With PBEsol, we obtain for rhombohedral FeO6Ti2Zn (No. 146) a volume of 10.2 Å³/atom.
Calculations on tetragonal AuNi2Ta2 (No. 127) with SevenNet-l3i5 (machine-learned potential) yield a volume of 15.0 Å³/atom.
With r2SCAN, we obtain for AgZrP2 (P4/nmm) a volume of 17.0 Å³/atom.
Calculations on monoclinic Cu2Sn2Te3 (No. 14) with PBEsol yield a volume of 24.3 Å³/atom.
With LDA, we obtain for CsCl-type RuTi (-0.75% uniaxial strain parallel to [111]) a volume of 13.8 Å³/atom. When unstrained RuTi (Pm-3m) is measured, the volume is 14.47 Å³/atom (diffraction).
With HSE03, we obtain for tetragonal PbPd2Sc2 (No. 127) ((110)-plane biaxial strain: +3%) a volume of 20.1 Å³/atom.
Calculations on tetragonal BaFGaGe (No. 129) with SG4 yield a volume of 21.3 Å³/atom.
Calculations on tetragonal CoCu2Hf2IrSc2 (No. 115) ((100)-plane biaxial strain: +4.5%) with PBEsol yield a volume of 16.8 Å³/atom.
Calculations on ZrGa (Cmcm) with HISS yield a volume of 19.1 Å³/atom. Experiment gives ZrGa (I41/amd) a volume of 19.20 Å³/atom (diffraction).
With r2SCAN+D3(BJ)-ATM, we obtain for rhombohedral La2Rh3Zn (No. 166) a volume of 18.7 Å³/atom.
Calculations on monoclinic AlAs3GaIn3P2 (No. 6) (-1.6% uniaxial strain parallel to [001]) with HSE06 yield a volume of 24.9 Å³/atom.
Calculations on monoclinic HgO5Zn4 (No. 12) with PBEsol yield a volume of 10.8 Å³/atom.
Calculations on hexagonal HgMgSe2 (No. 187) with PBEsol yield a volume of 26.4 Å³/atom.
With r2SCAN, we obtain for Na8Mo2N4SO3 (P1) (at 5 GPa) a volume of 14.6 Å³/atom.
Calculations on Bi8Te3 (R-3m) with MACE-MPA-0 (machine-learned potential) yield a volume of 36.7 Å³/atom.
Calculations on hexagonal Cd3La3RhSn2 (No. 189) with PET-MAD-S 1.6 (machine-learned potential) yield a volume of 26.4 Å³/atom.